Calculated properties

Compound  Space group  System  Theory  Result  experiment
ScZr2N3  Immm  -  DFT-r2SCAN  volume 11.8 Å³/atom  -
monoclinic Cs2PtTe2S  #12  -  r2SCAN+rVV10  bulk modulus 19 GPa  -
TiAs2  I4/mcm  -  DFT-r2SCAN  bulk modulus 114 GPa  -
NiMn2O4  P4122  -  r2SCAN+U  overpotential of oxygen evolution 0.89 V; free energy of the step from OH to O 2.12 eV; free energy of adsorbed OH 1.07 eV; distance from 1.6 eV of the free energy of the step from OH to O 0.52 eV  -
triclinic CaLa5Si12ON21  #1  -  DFT-HSE06  energy of formation -1.45 eV/atom  -
ReB2-type MnB2  P63/mmc  -  DFT-r2SCAN  energy of formation -0.23 eV/atom  MnB2 (P6/mmm): formation enthalpy -63.4 kJ/mol (at 298 K, by high-temperature solution calorimetry)
orthorhombic NaBiSiO5  #62  -  DFT-r2SCAN  net moment 0.00 μB/atom  -
Hf4PdGe4  Pnma  -  DFT-r2SCAN  mean energy of a set of vacancies 1.09 eV  -
hexagonal Gd4NiSi3O13  #173  -  DFT-r2SCAN  volume 12.0 Å³/atom  -
orthorhombic SrBi2S4  #62  -  DFT-HSE06  calculated band gap 1.93 eV  -
tetragonal NaLiBe3O4  #87  neutral vacant oxygen site (VO), at the O-rich extreme  DFT-r2SCAN  defect formation energy 7.37 eV  -
cubic Sc7Ge2S6  #225  -  DFT-r2SCAN  shear modulus 59 GPa; Young's modulus 144 GPa  -
hexagonal Ni3In2Sn  #187  -  DFT-r2SCAN  shear modulus 57 GPa; Young's modulus 149 GPa  -
beta-vanadium(V) oxide  -  -  r2SCAN+D4  shear modulus 44 GPa; Young's modulus 106 GPa  -
orthorhombic zirconium digermanide (ZrGe2)  #65  -  DFT-r2SCAN  shear modulus 78 GPa; Young's modulus 192 GPa  -
NaBiSe2  P41212  -  DFT-r2SCAN  net moment 0.00 μB/atom  -
Sr3Mg2RuO3  P4/nmm  -  DFT-r2SCAN  density 5.00 g/cm³; energy above competing phases 106 meV/atom; cohesive energy 4.55 eV/atom; states at Fermi level 0.12 per eV per atom  -
ScGaO3  C2/m  -  DFT-HSE06  calculated least direct gap 5.33 eV; calculated band gap with spin-orbit coupling 5.33 eV  -
tetragonal Ru3Al2Si2  #139  -  DFT-r2SCAN  volume 13.1 Å³/atom  -
orthorhombic YIn2(PO4)3  #74  -  DFT-r2SCAN  bulk modulus 155 GPa  -
Ti2W2AlC3  R-3m  neutral Al vacancy, Al-rich  DFT-r2SCAN  defect formation energy 1.70 eV  -
MnP-type vanadium monosulfide  -  -  BEEF-vdW  density 4.95 g/cm³; energy above competing phases 69 meV/atom; states at Fermi level 0.67 per eV per atom  VS (hexagonal, P63/mmc): density 4.89 g/cm³ (theoretical density)
orthorhombic TiW2N4  #58  -  DFT-r2SCAN  density 10.61 g/cm³; energy above competing phases -76 meV/atom; cohesive energy 6.71 eV/atom; states at Fermi level 0.06 per eV per atom  -
tetragonal Ta3Se2  #139  -  r2SCAN+rVV10  exfoliation energy 29.8 meV/Å²; exfoliation energy without the dispersion term 6.6 meV/Å²  -